DFT results

La2SbS in Imma by PBEsol -> E_f -1.7 eV atom⁻¹
Co₅Ni in Cmmm by r²SCAN -> E_f 0.0 eV atom⁻¹
Cs2GeF6 in Fm-3m by r²SCAN -> E_f -3.0 eV atom⁻¹
CoFe₆ in R-3m by vdW-DF2 (remark: doubtful: it includes the strain energy of another functional's geometry) -> E_f 0.3 eV atom⁻¹
Li₉NSe₃ in Pm-3m by HSE06 -> E_f -1.1 eV atom⁻¹
Sc₂GeCl₂ in R-3m by vdW-DF-C09 -> E_f -1.8 eV atom⁻¹
UNiC2 in P4/nmm by PBEsol -> E_f -0.2 eV atom⁻¹
Ba₃Cu in Cmmm by r2SCAN+rVV10 -> E_f 0.1 eV atom⁻¹
FrCsPtH2 in P4/mmm by SCAN+rVV10 -> E_f -0.4 eV atom⁻¹
PtCo2Ni2Al5 in R3m by LDA (remark: doubtful: it includes the strain energy of another functional's geometry) -> E_f -0.7 eV atom⁻¹
Ca₈Rh in Fm-3m by MS2 (remark: doubtful: it includes the strain energy of another functional's geometry) -> E_f -0.1 eV atom⁻¹
B19 VPt in Pmma by RPA@r2SCAN -> E_f -0.6 eV atom⁻¹
Zn₃N₂ in R-3c by PET-OMat-S (machine-learned potential) -> E_f 0.1 eV atom⁻¹ [experimental value: Zn3N2 (Ia-3): formation enthalpy = -23 kJ/mol (298 K, Kubaschewski thermochemical tables)]
Hf4FeIr3 in I4/mmm by r2SCAN-L (remark: doubtful: it includes the strain energy of another functional's geometry) -> E_f -0.8 eV atom⁻¹
Al₅Ga₃P₄As₄ in Cm by WC (remark: doubtful: it includes the strain energy of another functional's geometry) -> E_f -0.2 eV atom⁻¹
VCr₂InB₄ in Pmmm by SevenNet-l3i5 (machine-learned potential) -> E_f -0.4 eV atom⁻¹
BaHfAs₂O₈ in C2/m by LDA (remark: doubtful: it includes the strain energy of another functional's geometry) -> E_f -2.5 eV atom⁻¹
GeSiC₂ in R3m by MACE-MPA-0 (machine-learned potential) (remark: doubtful: it includes the strain energy of another functional's geometry) -> E_f 0.6 eV atom⁻¹
ScGeIO₆ in P312 by r²SCAN (remark: doubtful: two programs disagree under PBEsol) -> E_f -1.4 eV atom⁻¹
V₃ZnN₂ in P6₃/mmc by PBEsol -> E_f -0.9 eV atom⁻¹
C₁₀H₁₈Br₂N₄S₂Sn in P-1 by GAM (remark: doubtful: it includes the strain energy of another functional's geometry) -> E_f -0.2 eV atom⁻¹
TiO₂ in P6₂22, initial structure: P3221 by PBEsol -> E_f -3.0 eV atom⁻¹ [experimental value: TiO2 (rutile, P42/mnm): formation enthalpy = -219 kcal/mol (298 K)]
MnFe2Zn in P4/mmm by optB86b-vdW (remark: doubtful: it includes the strain energy of another functional's geometry) -> E_f 0.1 eV atom⁻¹
Hf₃Mo₄N₇ in C2/m by MACE-MPA-0 (machine-learned potential) -> E_f -0.9 eV atom⁻¹